Calculated properties

trigonal Zn₂SSe [P3m1] was studied in DFT-HSE06, where its calculated minimum vertical band gap equals 2.749 eV.
monoclinic SiCO₄ [P2] was studied in SevenNet-0 (machine-learned potential) (remark: without LO-TO splitting), where its highest phonon wavenumber at q = 0 (without LO–TO splitting) equals 1220 cm⁻¹.
Within r2SCAN+rVV10, tetragonal Ag₂Cu₂SeTe [P4mm] is found to have a D(E) averaged from about 0.2 eV below to about 0.2 eV above EF of 0.070 states/eV per atom.
Within PET-OMat-S (machine-learned potential), tetragonal Ba₂ZrTiO₆ [P4/mmm] (+3.6% shear strain between [100] and [001]) is found to have a strain energy of 5.596 meV atom⁻¹ and a shearing stress (τ) of 3.521 GPa.
orthorhombic Au₄PbSnP₄ [Amm2] (at 4 GPa) was studied in DFT-PBE, where its longest center-to-vertex distance in the Sn coordination polyhedron equals 3.270 Å and its volumetric change equals -4.396 %.
Within PET-OMat-S (machine-learned potential), GaAl4P4As [R3m] (at 2 GPa) is found to have a cell volume per atom of 21 A^3/atom.
rhombohedral LiF₂H [R3̄m] (+1% biaxial strain in the (0001) plane) was studied in PET-OMat-S (machine-learned potential), where its strain energy equals 0.396 meV atom⁻¹ and its mean in-plane normal stress in the tension-positive convention equals 0.678 GPa.
rhombohedral Sc₃AlO₆ [R3] was studied in DFT-PBEsol, where its me* equals 2.35 m0.
Within rigid-ion Morse (force field), Sr2TiSnO6 [P4/mmm] (at 4 GPa) is found to have a cell volume per atom of 12 A^3/atom.
Within PBE+D3(BJ), tetragonal AgSe₃ [P4/mmm] is found to have a cell volume per atom of 21 A^3/atom.
orthorhombic VS (vanadium monosulfide) [Cmcm] was studied in DFT-r2SCAN, where its cell volume per atom equals 13 A^3/atom. As measured, VS (P63/mmc) has a volume of 14.21 Å³/atom (diffraction).
B1 tantalum carbide was studied in WC, where its cell volume per atom equals 11 A^3/atom. Experiment gives TaC (Fm-3m) a volume of 11.04 Å³/atom (diffraction).
orthorhombic In₅Al₂PAs₆ [Imm2] (-1.5% biaxial strain in the (001) plane) was studied in DFT-PBE, where its hole effective mass mh* harmonically averaged over directions equals 0.073 m0.
Within SevenNet-l3i5 (machine-learned potential), L21 AuCuZn₂ (+1% uniaxial strain along [111]) is found to have a cell volume per atom of 15 A^3/atom. Experiment gives unstrained AuCuZn2 (Fm-3m) a volume of 14.26 Å³/atom (diffraction).
Within RPBE, orthorhombic WMo₂ [Fmmm] is found to have a D(E) averaged from about 0.2 eV below to about 0.2 eV above EF of 0.545 states/eV per atom and a Fermi-surface average of vF of 7.560 10⁵ m/s.
Within DFT-PBE, HfZr5N6 [C2/m] (remark: doubtful: it includes the strain energy of another functional's geometry) is found to have a heat of formation of -1.8 eV/atom.
AlSb [F-43m] was studied in r2SCAN+D3(BJ), where its calculated electronic band gap equals 1.5 eV. As measured, it has a band gap of 1.58 eV (sphalerite, 300 K, indirect).
GaAl3O6 [R3] was studied in GLLB-SC, where its calculated electronic band gap equals 7.3 eV. When GaAl3O6 (alloy, R-3c) is measured, the band gap is 7.88 eV (film, XPS energy-loss onset).
trigonal ZnCdTe₂ [P3m1] (-0.75% uniaxial strain along [11-20]) was studied in bond-order (force field), where its cell volume per atom equals 31 A^3/atom.
monoclinic Pt₂Ir₂GeSi₃ [Pm] was studied in MACE-MPA-0 (machine-learned potential), where its lowest optical phonon frequency at Γ (imaginary shown as negative) equals 53.92 cm⁻¹.
rhombohedral GeSb₂S₂Te₂ [R3m] was studied in rVV10, where its cell volume per atom equals 28 A^3/atom.
rhombohedral La₂GeBr₂ [R3̄m] was studied in DFT (LDA), where its me* equals 0.33 m0.
Within B3PW91, CsSnI₂Br perovskite [P4/mmm] is found to have a calculated electronic band gap of 1.4 eV. Experiment gives CsSnI2Br (phase not stated) an optical gap of 1.37 eV (Tauc plot).
hexagonal CoCu [P6̄m2] (+0.8% biaxial strain in the (10-10) plane) was studied in DFT-PBE, where its cell volume per atom equals 12 A^3/atom.
Within SevenNet-l3i5 (machine-learned potential), rhombohedral Ru₈GeSi₇ [R3] is found to have a lowest optical phonon frequency at Γ (imaginary shown as negative) of 80.36 cm⁻¹.
rhombohedral Zn₂SnGeO₆ [R3] (+1.6% biaxial strain in the (10-10) plane) was studied in HSE06@PBE, where its calculated electronic band gap equals 3.0 eV.
tetragonal Ca₂BiTaO₆ [I4/m] was studied in DFT-PBE, where its ρ equals 6.502 g/cc, its mean NN distance equals 2.128 Å, its a-axis lattice constant equals 5.839 Å, its unit-cell edge length c equals 8.482 Å and its average of the 8 shortest interatomic distances from the Ca site equals 2.723 Å.
Within PET-OMat-S+D3(BJ) (machine-learned potential), trigonal HfSSe [P3m1] (+3% biaxial strain in the (0001) plane) is found to have a cell volume per atom of 24 A^3/atom.
Within DFT-PBE, monoclinic TaNb₃P₄ [C2/m] is found to have a cell volume per atom of 16 A^3/atom.
rhombohedral SrAl₂TiO₆ [R32] was studied in DFT-PBEsol, where its me* equals 1.27 m0.
Sr2HfPbO6 [Fm-3m] was studied in mBJ (remark: doubtful), where its hole effective mass mh* harmonically averaged over directions equals 1.488 m0.
Cu3Au-type TaIr₃ (+2.25% biaxial strain in the (001) plane) was studied in SCAN, where its D(E) averaged from about 0.2 eV below to about 0.2 eV above EF equals 0.327 states/eV per atom, its Fermi-surface average of vF equals 6.527 10⁵ m/s, its strain energy equals 29.27 meV atom⁻¹ and its mean in-plane normal stress in the tension-positive convention equals 14.20 GPa.